- BaCu4As2 [R-3m], -1.6% biaxial strain in the (0001) plane: DFT-r2SCAN lattice constant a 4.124 Å, lattice constant c 24.98 Å, density 7.330 g/cm³, mean distance to the nearest neighbour 2.559 Å, shortest distance from Cu to its first shell of neighbours 2.434 Å, longest distance from Cu to its first shell of neighbours 3.073 Å [measured: unstrained BaCu4As2 (R-3m): a = 4.234, c = 24.475 Å (diffraction)]
- rhombohedral ordered Cd0.75Hg0.25S0.5Te0.5 [R3m]: DFT-r2SCAN lattice constant a 4.398 Å, lattice constant c 43.24 Å, density 5.895 g/cm³, mean distance to the nearest neighbour 2.627 Å